Computed values

SnSb2Te4 in R-3m, sheet, 1 layer | rVV10 | electron affinity (EA): 4.49 eV
GeSb2S2Te2 in R3m, sheet, 1 layer | LDA (remark: doubtful) | electron affinity (EA): 4.49 eV
ordered Sn₀.₅Ge₀.₅Se₂ in P2/m | LDA (remark: doubtful: it includes the strain energy of another functional's geometry) | enthalpy of formation: -0.23 eV per atom
Mo2S3Te in P3m1, neutral Mo vacancy (next to 3 S and 3 Te), 24-atom cell | rev-vdW-DF2 (remark: doubtful: the moment doesn't fit the electron count, so bands are partly filled on this k-mesh) | cell spin magnetic moment: 0.673 Bohr magnetons | maximum site-projected spin moment: 0.093 Bohr magnetons
Si2GeSn in R3m, As substituting for Sn, 1 in 7 | GGA-PBEsol (remark: doubtful) | ΔE_sub: -0.03 eV
gamma-copper(I) iodide(110) slab, 6.3 Å slab | r²SCAN | ionization energy: 5.04 eV [lab value: CuI (F-43m): ionisation energy 5.2 eV]
MnNiZn₂ in P4/mmm | LDA | density of states within about 0.2 eV of the Fermi energy: 0.664 states/eV per atom | mean Fermi speed: 3.788 10⁵ m/s | spin polarization ratio near the Fermi energy: -20.51 % | G_Hill: 54.88 GPa | Hill Young's modulus E_H: 147.5 GPa | stiffness matrix element C11: 237.2 GPa
ordered Hf₀.₅Zr₀.₅O₂ in I4₁/a, neutral interstitial O, 24-atom cell, chemical potentials of the pure elements | GGA-PBEsol | formation energy: 1.96 eV
InGa3TeSe3 in P3m1, Si substituting for Ga (next to 1 Ga and 3 Se), 1 in 12 | PBE+D3(BJ) | a-axis lattice constant: 3.930 Å | length of lattice vector c: 16.10 Å | avg. dopant–NN distance (4 neighbors): 2.407 Å | volume change per atom: -0.197 %
B1 lead telluride(001) slab, 19.7 Å slab | r2SCAN+rVV10 | calculated minimum direct energy gap: 1.322 eV [lab value: bulk PbTe (rocksalt, Fm-3m): smallest direct gap 0.32 eV (300 K, direct)]
α-cristobalite silica(001) slab in P4₃2₁2, 7.0 Å slab | PET-OMAD-S (machine-learned potential) | surface energy per unit area: 2.01 J/m^2 [lab value: SiO2 (amorphous): mean surface energy 0.259 J/m² (296 K, surface in air, HF solution calorimetry)]
WGeSi in C2/m, (100) surface, 8.3 Å film | revPBE | WF: 4.33 eV
calcium disilicide, (112̄0) slab, thickness t ≈ 12 Å | GGA-PBE | density of states within about 0.2 eV of the Fermi energy: 0.208 states/eV per atom
NbWCN in Pmm2, neutral C-on-N antisite defect, supercell of 32 atoms | r²SCAN | mean outward displacement of first-shell atoms from the defect site: -0.004 Å | maximum atomic displacement in the host lattice: 0.010 Å
H4CdZnO4 in P2/m, sheet, 2 layers | rev-vdW-DF2 | calculated minimum direct energy gap: 2.024 eV
Sr₄Ti₂TaNbO₁₂ in I4/mmm | GGA-PBEsol | volume: 12.5 Å3/atom
MnO2 in P42nm, neutral Mn vacancy, 36-atom cell, O-rich | GGA-PBE (remark: doubtful) | formation energy: 2.92 eV
alpha-gallium oxide(0001) slab in R3̄c, 4.5 Å slab | SevenNet-l3i5 (machine-learned potential) | surface energy per unit area: 0.96 J/m^2
rock-salt ScS in Fm-3m, (110) surface, 5.5 Å film | r²SCAN | density of states within about 0.2 eV of the Fermi energy: 0.616 states/eV per atom
Hf3Zr2N5 in R-3m | PET-OMat-S (machine-learned potential) | enthalpy of formation: -1.82 eV per atom
1T-TiSe2 in P-3m1, sheet, 2 layers | LDA | density of states within about 0.2 eV of the Fermi energy: 0.297 states/eV per atom
ordered SnS₁.₂₅Se₀.₇₅ in Pm, freestanding sheet, 1 monolayer | PBE+D3(BJ) (remark: doubtful) | ionization energy: 6.10 eV
ordered Cd₀.₅Zn₀.₅Te(112̄0) slab in R3m, 6.8 Å slab | HSE06@PBE | calculated minimum direct energy gap: 2.255 eV
α-platinum dioxide in P3̄m1, freestanding sheet, N = 4 layers | GLLB-SC | conduction-band effective mass: 1.10 m0
PdPb2 in I4/mcm, neutral Pb vacancy, 24-atom cell, Pb-rich | GGA-PBE (remark: doubtful: it includes the strain energy of another functional's geometry) | formation energy: 0.77 eV
Zr₂CN in P4/mmm | PET-OMat-S (machine-learned potential) | formation energy referenced to the Fm3̄m phases of ZrN and ZrC: -50.50 meV per atom
GeSiN₂O(001) slab in P2₁, 14.4 Å slab | HSE06@PBE | calculated energy band gap: 4.23 eV
Al5P2As3 in Imm2, neutral Al-on-As antisite (site 2 of 2), 30-atom cell | PBE+D3 (remark: doubtful: the moment doesn't fit the electron count, so bands are partly filled on this k-mesh) | calculated gap between the highest occupied and lowest unoccupied levels: 0.000 eV
TiTaCN in R3m, (11-20) surface, 6.1 Å film | GGA-PBE | calculated energy band gap: 0.00 eV
nickel monoaluminide(100) slab in C2/m, 21.4 Å slab | vdW-DF-C09 | WF: 4.32 eV [lab value: NiAl (Pm-3m): work function 4.8 eV (single crystal, (110) face)]
Mo2As2O in R-3m | PET-OMat-S (machine-learned potential) (remark: doubtful: it relaxed to a cell whose proportions differ from the given one's by over 8%) | volume: 23.4 Å3/atom
Sb₄SSeTe₄ in C2/m, freestanding sheet, N = 2 layers | r2SCAN+D3(BJ) | ionization energy: 4.82 eV